Calculated properties

Experimentally, PbNb3 (Pm-3n) has a volume of 18.96 Å³/atom (diffraction). At the PET-MAD-S 1.6 (machine-learned potential) level, A15 PbNb3 shows a volume per atom of 19 A^3/atom. At the PBEsol level, Al3GaAs3Sb in Ima2 shows a m_h* (harmonic average over directions) of 0.181 m₀. At the SevenNet-l3i5+D3(BJ) (machine-learned potential) level, LiSbO2 in R-3m (remark: without LO-TO splitting) shows a highest phonon wavenumber at q = 0 (without LO–TO splitting) of 461 cm^-1. Experiment gives Be2NaBO3F2 (C2) at ambient pressure a volume of 10.66 Å³/atom (diffraction). At the PBEsol level, Be2NaBO3F2 in R32 (under an applied pressure of 5 GPa) shows a volume per atom of 9 A^3/atom. At the PBE+D3(BJ) level, WMoS4 in P-6m2 (+1.5% biaxial strain in the (0001) plane) shows an average electron effective mass of 0.65 m₀. At the PBE level, nickeline (nickel arsenide) in P63/mmc (-2.4% equibiaxial strain in (0001)) shows a minimum optical phonon frequency ω_min at the Γ point (imaginary modes negative) of 132.8 cm^-1. In the lab, KNbO3 (Amm2) shows an electronic permittivity of 4.69 and a refractive index of 2.2 (single crystal, at 633 nm). At the PBEsol level, KNbO3 in Amm2 shows a minimum optical phonon frequency ω_min at the Γ point (imaginary modes negative) of -49.18 cm^-1, a mean clamped-ion dielectric constant of 5.595 and a static refractive index n(0) averaged over directions of 2.365. Experiment gives unstrained Se (P3221) a smallest direct gap of 1.95 eV (at an unstated temperature). At the HSE06@PBE level, trigonal selenium (under uniaxial strain of -2.25% in the [11-20] direction) shows a calculated minimum vertical band gap of 1.631 eV. Measurements on unstrained SiC (hexagonal, P63mc) find a band gap of 3.26 eV. At the PBE0@PBE level, 10H-silicon carbide in P3m1 (+2% strain along the [1-100] axis, no transverse cell relaxation) shows a calculated bandgap of 3.5 eV. According to RPBE, Mo7W in P2/m has an electronic DOS in a window of about ±0.2 eV centered on the Fermi energy of 0.626 states/eV per atom. At the PBE+D3(BJ) level, Al4TeSe2S in P3m1 (+1.6% uniaxial strain along [1-100], other dimensions held) shows an average electron effective mass of 0.45 m₀. At the PBE level, PtZrSb2Cl2 in P2/m shows a mean bond length between the Sb site and its 4 nearest neighbours of 2.845 angstrom. Measurements on CuGaO2 (rhombohedral delafossite, R-3m) find a highest zone-centre phonon of 729 cm⁻¹ (Raman spectroscopy). According to SevenNet-0 (machine-learned potential), CuGaO2 in R3m (remark: without LO-TO splitting) has a highest phonon wavenumber at q = 0 (without LO–TO splitting) of 556 cm^-1. According to PBEsol+D3(BJ), Zn2Cs2Cl3Br3 in P-6m2 (-1.2% equibiaxial strain in (10-10)) has a strain energy of 1.409 meV/atom and a mean biaxial stress (tension positive) of -0.692 GPa. Experiment gives BP (cubic, F-43m) a formation enthalpy of -27.6 kcal/mol (298 K). According to r²SCAN, boron phosphide in R-3m (remark: doubtful: it includes the strain energy of another functional's geometry) has an E_form of -0.4 eV atom⁻¹. According to PBEsol, LaFeAl2O6 in I-42m (remark: not the ground state) has a minimum optical phonon frequency ω_min at the Γ point (imaginary modes negative) of -225.8 cm^-1. At the rev-vdW-DF2 level, PbSi6C5Ge2 in R3m shows an E_form of 0.4 eV atom⁻¹. According to rSCAN, MoVTaO8 in Cm (remark: doubtful: it includes the strain energy of another functional's geometry) has an E_form of -2.5 eV atom⁻¹. Experiment gives AlP (F-43m) a bulk modulus of 95 GPa. At the GFN1-xTB (tight binding) level, zinc-blende aluminum phosphide shows a bulk modulus K of 69 GPa. According to LDA, Ta2Zr in I4/mmm (+3% strain along the [001] axis, no transverse cell relaxation) has an electronic DOS in a window of about ±0.2 eV centered on the Fermi energy of 1.284 states/eV per atom, a strain energy of 10.30 meV/atom and an axial stress under uniaxial loading (tensile positive) of 6.272 GPa. According to PBEsol, InSc3N4 in R-3m (under an applied pressure of 5 GPa) has a lattice constant a of 3.183 angstrom, a unit-cell edge length c of 30.84 angstrom, a density of 5.628 g/cm³, an average nearest-neighbor distance of 2.229 angstrom, a smallest first-neighbour distance of scandium of 2.209 angstrom and a longest Sc bond length in the first coordination shell of 2.239 angstrom. At the PBE level, Ta4Ge3C in Pm shows an E_form of 0.2 eV atom⁻¹. According to optB86b-vdW, Tl3ClBr2 in P-6m2 has a calculated bandgap of 1.8 eV. At the PET-OMat-S (machine-learned potential) level, HZO in I41/a shows a volume per atom of 11 A^3/atom. At the PBE level, sodium lanthanum titanate in I-42m shows a calculated minimum vertical band gap of 2.053 eV. Experiment gives AlN (P63mc) a volume of 10.43 Å³/atom (diffraction). According to MACE-MPA-0 (machine-learned potential), w-aluminum nitride has a volume per atom of 11 A^3/atom. At the r²SCAN level, PbSrFeBiO6 in F-43m (remark: not the ground state) shows a net magnetic moment μ of 0.5 μ_B/atom. At the MACE-MPA-0 (machine-learned potential) level, AlGaN2 in P3m1 shows an E_form of -1.0 eV atom⁻¹. According to RPBE, Be2Li2SiS in P4mm (remark: doubtful) has an average electron effective mass of 2.15 m₀. At the PBE level, Ni2MnGe in Fm-3m (on the lattice of Ni2MnSn) shows an average nearest-neighbor distance of 2.623 angstrom and a mean bond length between the Ge site and its 8 nearest neighbours of 2.623 angstrom. At the rSCAN level, a 2D sheet of lead(II) oxide (uniaxial ΔL/L_0 = -1.5% along the in-plane direction orthogonal to a shortest lattice vector) shows a CBM depth below vacuum of 1.9 eV. In the lab, K2O (Fm-3m) shows a volume of 22.22 Å³/atom (diffraction). At the PBE level, K2O in Fm-3m shows a volume per atom of 23 A^3/atom.